Simulation summary

SiGeCO₂ in #20 by MACE-MPA-0+D3(BJ) (machine-learned potential) → formation energy -1.24 eV/atom
Sc₂InN₃ in #164 by DFT (r2SCAN) → formation energy -1.41 eV/atom
YZrCl₂ in #160, two-dimensional crystal, layer count 1 by optB88-vdW (remark: doubtful: it includes the strain energy of another functional's geometry) → formation energy -1.49 eV/atom
CrF3 in R-3c by DFT (r2SCAN) (remark: doubtful) → formation energy -3.07 eV/atom; vs measured: formation enthalpy -1159 kJ/mol (298 K)
ZrSi₂N₄ in #122 by PET-MAD-S 1.6 (machine-learned potential) → formation energy -1.34 eV/atom
tetragonal BaFe2As2 in I4/mmm by DFT-PBEsol → formation energy -0.57 eV/atom
TaV₂MoO₆ in #146 by r²SCAN+rVV10 (remark: doubtful: it includes the strain energy of another functional's geometry) → formation energy -2.41 eV/atom
Tl₂Ga₂SeTeS₂ in #28 by DFT (r2SCAN) (remark: doubtful: it includes the strain energy of another functional's geometry) → formation energy -0.62 eV/atom
Sn₂GeSTe₂ in #156 by MACE-MPA-0 (machine-learned potential) → formation energy -0.25 eV/atom
CuMnSe₂ in #166 by PET-OMat-S (machine-learned potential) → formation energy -0.25 eV/atom
GeBi₂I₂ in #166, two-dimensional crystal, layer count 1 by DFT (LDA) → formation energy -0.29 eV/atom
sodium bismuth disulfide in #141 by PBEsol+D3(BJ) (remark: doubtful: it includes the strain energy of another functional's geometry) → formation energy -0.89 eV/atom
Cd₃SSe₂ in #119 by DFT (r2SCAN) → formation energy -0.76 eV/atom
α-HGaO₂ in #62 by MACE-MPA-0 (machine-learned potential) → formation energy -1.73 eV/atom; vs measured: formation enthalpy -705.1 kJ/mol (powder, from solubility measurements and heat-capacity entropy)
Hf₂ZrC₃ in #10 by DFT-PBE (remark: doubtful: it includes the strain energy of another functional's geometry) → formation energy -0.96 eV/atom
AgCuAs₂S₂ in #31 by DFT-PBEsol → formation energy -0.12 eV/atom